Crystal; Space group; System; Method; Remark; Atomic volume [A^3/atom]; observed
cubic Co2Rh; Fd-3m; -; PBEsol; -; 11.7; -
Cu4ZnHgSn2Se6Te2; Cm; -1.5% uniaxial strain along [010]; PET-OMAD-S (machine-learned potential); -; 24.5; -
AlTa2C MAX phase; P63/mmc; -; PBEsol; -; 14.1; -
trigonal VMnKF6; P312; -; MACE-MPA-0 (machine-learned potential); -; 17.5; -
y-yttrium disilicate; -; -; SevenNet-0 (machine-learned potential); -; 13.3; volume = 12.79 Å³/atom (diffraction)
B1 niobium carbide; -; -; r2SCAN; -; 11.3; volume = 11.16 Å³/atom (diffraction)
tetragonal Bi2Sr4O; I4mm; -; HSE06; -; 31.7; -
rhombohedral Co9LuHf2; R-3m; -; r2SCAN; -; 13.3; -
hexagonal AgCu7; P-6m2; under biaxial strain of -1.5% in the (10-10) plane; GFN1-xTB (tight binding); -; 14.4; -
orthorhombic SnAg2SrS4; I222; -1.6% uniaxial deformation along [010]; r2SCAN; -; 23.9; -
CH4; I-43m; -; vdW-DF; -; 10.6; -
orthorhombic Ni7Mn5; Cmmm; -; r2SCAN; -; 12.0; -
orthorhombic Mo7Ti; Cmmm; under biaxial strain of -3% in the (100) plane; PBEsol; -; 14.8; -
Fe; Fm-3m; -; LDA; -; 9.6; volume = 11.58 Å³/atom (diffraction)
CsCl-type RuV; -; at 16 gigapascals; vdW-DF-cx; -; 12.6; RuV (Pm-3m) at ambient pressure: volume = 13.50 Å³/atom (diffraction)
tetragonal Hg3BeS4; I-42m; -; r2SCAN; -; 22.5; -
orthorhombic chromium ditelluride; Pnnm; under biaxial strain of -0.5% in the (001) plane; r2SCAN; not the ground state; 25.3; -
rhombohedral Ti3Si4C7; R3m; under biaxial strain of +2.4% in the (0001) plane; r2SCAN; -; 11.9; -
KAgO2; Pmmm; -; HSE06; -; 16.1; -
tetragonal Al2Mn; P4/mmm; -; PET-OMat-S (machine-learned potential); -; 16.0; -
triclinic C17H15NO4; P1; at 3 gigapascals; PET-OMat-S+D3(BJ) (machine-learned potential); -; 8.1; C17H15NO4 (P1) at ambient pressure: volume = 10.02 Å³/atom (293 K, diffraction)
Pt7Al; Fm-3m; at 6 GPa; MS0; -; 14.2; -
orthorhombic CrMo6Ta; Cmmm; -; PBEsol; -; 15.1; -
HfSi4C5; R3m; -; PBEsol; -; 11.4; -